Computed values

| crystal | space group | theory | remark | result | experiment |
|---|---|---|---|---|---|
| HfOSe(111) slab | P2$_1$3 | r2SCAN | - | surface energy σ 0.75 J/m² | - |
| Al$_2$S$_3$ | P$\bar{3}$m1 | vdW-DF3-opt2 | - | V/N 19.8 Å3/atom | - |
| CsPd4Ga3 | P4/mmm | r2SCAN+rVV10 | - | bulk modulus B 46 GPa | - |
| Pd$_2$Th$_3$Ge$_4$(310) slab | C2/m | r2SCAN | - | surface energy σ 1.13 J/m² | - |
| Ba$_3$SnP$_8$F$_{48}$(110) slab | Cm | r2SCAN+rVV10 | perhaps lowered by a distortion | surface energy σ 0.20 J/m² | - |
| AuGd$_3$O$_6$ | P$\bar{1}$ | r2SCAN | - | V/N 14.1 Å3/atom | volume = 14.15 Å³/atom (diffraction) |
| B-Ta$_2$O$_5$ | - | HSE06 | - | theoretical energy band gap 4.70 eV | Ta2O5 (phase not stated): band gap = 3.9 eV |
| B$_4$AsP$_3$(010) slab | Pmn2$_1$ | r2SCAN+rVV10 | - | E$_{vac}$ − E$_{VBM}$ 5.06 eV | - |